Crystal  Symmetry  Case  lab value  Method  Remark  Result
intermetallic SrCu  R-3m, No. 166  -  -  PET-MAD-S 1.6 (machine-learned potential)  without LO-TO splitting  highest Γ-point phonon frequency 168 cm-1
La2Cr2O3S2  I4/mmm, No. 139  -  -  DFT (r2SCAN)  not the ground state  V/N 17 Å^3/atom
Ag4Zn2SnGeS8  P1  -  -  r2SCAN+SOC  -  E_mix (ref. Ag2ZnSnS4 and Ag2ZnGeS4, both Pc) 2.223 meV atom⁻¹
K4InI5 (potassium indium iodide)  I4/m, No. 87  -  -  SCAN  doubtful: it includes the strain energy of another functional's geometry  formation enthalpy -1.6 eV/atom
intermetallic Hf3Pd  P4/mmm, No. 123  -  -  DFT (r2SCAN)  -  V/N 20 Å^3/atom
2H-WSe2  -  shear strain of +5.4% between the [11-20] and [0001] directions  unstrained WSe2 (P63/mmc): smallest direct gap 1.62 eV (spectroscopic ellipsometry)  HSE06+D3(BJ)  -  computed smallest direct gap 1.938 eV
Cu2In  Fd-3m  -  -  DFT (PBEsol)  doubtful: the average over energy may be far from the value at the Fermi level itself, and can even change the other way  average DOS within approximately ±0.2 eV of the Fermi level 0.234 states/eV per atom
InGa3P2Sb2  P3m1, No. 156  (0001) biaxial strain, ε = +3%  -  DFT (r2SCAN)  -  strain perpendicular to the (0001) plane -1.093 %
RbNa2H3 (rubidium sodium hydride)  Immm, No. 71  -0.75% [001] uniaxial strain  -  DFT-LDA  -  lowest zone-centre optic mode frequency (negative when imaginary) 83.44 cm-1
AgCu3Al2  P3m1  -  -  DFT (r2SCAN)  -  room-temperature resistivity 6 uOhm cm
intermetallic Mg2TiCd  P4/mmm, No. 123  -  -  r2SCAN+SOC  not the ground state  magnetic moment 0.5 μB per atom
intermetallic Pd3CuIn2  P4/mmm, No. 123  -  -  DFT (r2SCAN)  -  (ρλ)_c 10.91 10⁻¹⁶ Ω m²